Al₂CaLi₂MgN₄ in Pc was studied in r2SCAN, where its atomic volume equals 10.7 A^3/atom.

CoSe in F-43m was studied in r²SCAN+rVV10, where its atomic volume equals 20.7 A^3/atom. In experiments on CoSe (P63/mmc), the volume is 15.12 Å³/atom (diffraction).